- ZnWO4 in P2/c: HSE06 hybrid DFT calculated E_g 4.41 eV
- YSc3O6 in Ia-3: DD-r2SCANH with spin-orbit coupling calculated E_g 6.44 eV
- orthorhombic ZnGeN2 in Pna21: DD-r2SCANH with spin-orbit coupling calculated E_g 3.74 eV; vs measured: band gap = 3.4 eV (photoluminescence)
- Hf6N8Sc in Fm-3m: r2SCAN meta-GGA calculated E_g 0.00 eV
- ZrNiGe in Pnma: r2SCAN meta-GGA calculated E_g 0.00 eV
- double perovskite tricalcium tellurate: HSE06 hybrid DFT calculated E_g 5.45 eV
- BIr3Sc in Pm-3m: DFT (PBEsol) calculated E_g 0.00 eV
- As2LaRh2 in P4/nmm: r2SCAN meta-GGA calculated E_g 0.00 eV; vs measured: band gap = 0 eV (tetragonal CaBe2Ge2-type, metallic, no gap)
- Ag2AlGaTe4 in I-4: r2SCAN meta-GGA calculated E_g 1.16 eV
- OPb2Sc4 in I4/mmm: DFT (PBEsol) calculated E_g 0.00 eV
- O6RbSe2Y in Pnma: HSE06 hybrid DFT calculated E_g 5.74 eV
- hafnon (hafnium(IV) silicate): DD-r2SCANH with spin-orbit coupling calculated E_g 8.62 eV; vs measured: HfSiO4 (amorphous): band gap = 6.0 eV
- Co4Rh4Si in I4/mmm: r2SCAN meta-GGA calculated E_g 0.00 eV
- Ba3O8Sb2 in R-3m: HSE06 hybrid DFT calculated E_g 4.67 eV
- AsCa2I in R-3m: DD-r2SCANH with spin-orbit coupling calculated E_g 2.59 eV
- Ge5SeTe4 in I4/mmm: r2SCAN+rVV10 calculated E_g 0.08 eV
- Ga2MgSc2 in P4/mbm: r2SCAN meta-GGA calculated E_g 0.00 eV
- pyrochlore Bi2Sn2O7 in Fd-3m: r2SCAN meta-GGA calculated E_g 3.14 eV; vs measured: Bi2Sn2O7 (phase not stated): optical gap = 2.75 eV (Tauc plot, hydrothermal powder, UV-vis diffuse reflectance)
- beta-zinc(II) oxalate: DD-RSH-CAM with spin-orbit coupling calculated E_g 7.63 eV
- Cd3STe2 in Cc: r2SCAN meta-GGA calculated E_g 1.11 eV
- BaTi4O9 in Pmmn: r2SCAN meta-GGA calculated E_g 3.22 eV; vs measured: band gap = 3.7 eV
- CaIr2Zr2 in I4/mmm: r2SCAN meta-GGA calculated E_g 0.00 eV
- BaCu2O2 in I41/amd: HSE06 hybrid DFT calculated E_g 2.58 eV
- δ-molybdenum mononitride in P63mc: r2SCAN meta-GGA calculated E_g 0.00 eV; vs measured: band gap = 0 eV (hexagonal, ordered, a metal, no gap)